Q: What does DFT-PBE give for PdAg2ZnAl4 (Amm2) (remark: doubtful: it includes the strain energy of another functional's geometry)?
A: The formation enthalpy is -0.18 eV/atom.

Q: What does DFT (LDA) give for an In_Cd center in CdHgTe2 (R3m) (x_In = 25%)?
A: The computed HOMO-LUMO energy gap ΔEHL is 0.000 eV.

Q: What does DFT-PBEsol give for Y2Re4SiGeC2 (Amm2)?
A: The mean atomic volume is 15.6 Å^3/atom.

Q: What does DFT (LDA) give for a neutral O_i center in CuAl6 (C2/m) (Cu-rich case, periodic cell with 28 atoms) (remark: doubtful: it includes the strain energy of another functional's geometry)?
A: The E_form is -4.21 eV.

Q: What does DFT-PBE give for the (100) surface plane of TiVO4 (Cmmm) (thickness t = 9.8 Å)?
A: The density of states N(E) averaged over approximately EF ± 0.2 eV is 0.338 states/eV per atom, the near-EF spin polarization is 97.35 % and the maximum atom-resolved spin moment is 0.749 μB.

Q: What does DFT-PBEsol give for In substituting for Ag in Ag3Li3Ga2 (P-6m2) (1 in 9)?
A: The cell parameter a is 5.709 Å, the c-axis lattice parameter is 4.485 Å, the ⟨dNN⟩ (dopant site, 12-fold coordination) is 2.867 Å and the relative change in mean atomic volume is 2.052 %.

Q: What does DFT-PBE give for a (001) film of Co2Ni2Cu (about 12 Å thick (on the ordered crystal's own axes), with Ir for the outermost Co)?
A: The work function is 5.37 eV.

Task: estimate the DFT-HSE06 result for thortveitite-type Mg2As2O7.
Answer: computed band gap 4.86 eV

Q: What does PBE0 give for NaLiCu2O4 (P-1) (remark: doubtful: it includes the strain energy of another functional's geometry)?
A: The E_mix (ref. NaCuO2 and LiCuO2, both C2/m) is 23.48 meV per atom.

Task: estimate the rVV10 result for the (110) surface of Ru2GeSi (P4/mmm) (8.3 Å film) (remark: doubtful: it includes the strain energy of another functional's geometry).
Answer: surface energy σ 1.48 J m-2

Task: estimate the DFT-PBEsol result for the (101) surface of Bi2O2Te (I4/mmm) (7.6 Å film).
Answer: mean nearest-neighbour (NN) spacing 2.349 Å, height difference between the highest and lowest nuclei in the film 5.855 Å and smallest interatomic separation 2.157 Å

Task: estimate the DFT-PBE result for Fe6AsP2 (P-6).
Answer: density ρ 7.521 g/cm3, mean nearest-neighbour (NN) spacing 2.296 Å, cell parameter a 5.946 Å, c-axis lattice parameter 3.404 Å, mean interatomic distance between phosphorus and its 9 nearest neighbouring atoms 2.324 Å and mean interatomic distance between arsenic and its 9 nearest neighbouring atoms 2.488 Å

Q: What does DFT-PBEsol give for the (001) surface plane of C49 HfSi2 (Cmcm) (thickness t = 5.5 Å)?
A: The surface energy σ is 1.86 J m-2.

Task: estimate the r2SCAN+D3(BJ) result for a two-dimensional structure of Au2SO4 (Fddd) (N = 4 layers).
Answer: cleaving energy 0.36 J m-2

Q: What does PBE+D3 give for the (11-20) surface plane of CdInAlO4 (R3m) (thickness t = 8.3 Å) (remark: doubtful: it includes the strain energy of another functional's geometry)?
A: The surface energy σ is 1.03 J m-2.

Q: What does DFT (LDA) give for IrTe2 (P-3m1)?
A: The computed band gap is 0.00 eV.
In experiments on IrTe2 (C2/m), the band gap is 0 eV (a metal, no gap).